TaWTe4 (P-6m2) was studied in DFT (PBEsol), where its density of states within about 0.2 eV of the Fermi level equals 0.524 states/eV per atom.

MnP-type PtGe (Pnma) was studied in vdW-DF-cx, where its volume equals 16.7 Å³ per atom. When it is measured, the volume is 16.08 Å³/atom (diffraction).

Mn4SeTe3 (P-6m2) was studied in DFT (PBEsol) (remark: not the ground state), where its calculated band gap equals 0.00 eV.

Pb2ZrTiO6 (Pmm2) (-1% (001) biaxial strain) was studied in DFT (PBEsol), where its lowest optical phonon at the zone centre (negative if imaginary) equals 48.54 cm⁻¹.

double perovskite Ba2YNbO6 (uniaxial strain ∥ [111]: +0.75%) was studied in PET-OMat-S+D3(BJ) (machine-learned potential), where its energy relative to the unstrained cell equals 0.479 meV/atom and its uniaxial stress, positive in tension equals 1.309 GPa.

Within DFT (PBE), Al2Ir (I4/mcm) (using the Al2Cu cell parameters) is found to have a net magnetic moment of 0.08 μB per atom.

MgCdS2 (P4/mmm) was studied in DFT (PBEsol), where its formation energy equals -1.01 eV per atom.

ScNbO4 (P-4m2) (under an applied pressure of 4 GPa) was studied in SevenNet-0 (machine-learned potential), where its volume equals 10.5 Å³ per atom.

galena (PbS) (Fm-3m) (-0.75% biaxial strain in the (001) plane) was studied in GW (G0W0 from PBE), where its calculated smallest direct gap equals 0.764 eV. Experimentally, unstrained PbS (rocksalt, Fm-3m) has a smallest direct gap of 0.41 eV (300 K).

Nb3Sb (Pm-3n) (-1% biaxial strain in the (111) plane) was studied in DFT (PBEsol), where its density of states within about 0.2 eV of the Fermi level equals 0.576 states/eV per atom, its energy relative to the unstrained cell equals 3.385 meV/atom and its mean in-plane stress, positive in tension equals -3.097 GPa.

Sc5AlN6 (P4/mmm) was studied in PBE0 (remark: doubtful: the step to a band edge, which was taken from another method's bands, may not hold here), where its calculated band gap equals 1.63 eV.

HfZr3O8 (P-4m2) (uniaxial strain ∥ [110]: +2.4%) was studied in GLLB-SC, where its mean electron effective mass equals 1.04 electron masses.

CdZnS2 (R3m) (-2% (0001) biaxial strain) was studied in Stillinger-Weber (force field), where its energy relative to the unstrained cell equals 8.533 meV/atom and its mean in-plane stress, positive in tension equals -3.044 GPa.

Within DFT (PBEsol), Tl2BiSbSe4 (C2/m) (+2% (010) biaxial strain) is found to have a volume of 28.9 Å³ per atom.

CdZnAsF (P-6m2) (at 6 GPa) was studied in DFT (PBE), where its density of states within about 0.2 eV of the Fermi level equals 0.131 states/eV per atom.

Within Stillinger-Weber (force field), Cd2SSe (P3m1) (+2.25% (0001) biaxial strain) is found to have a lowest optical phonon at the zone centre (negative if imaginary) of 83.81 cm⁻¹.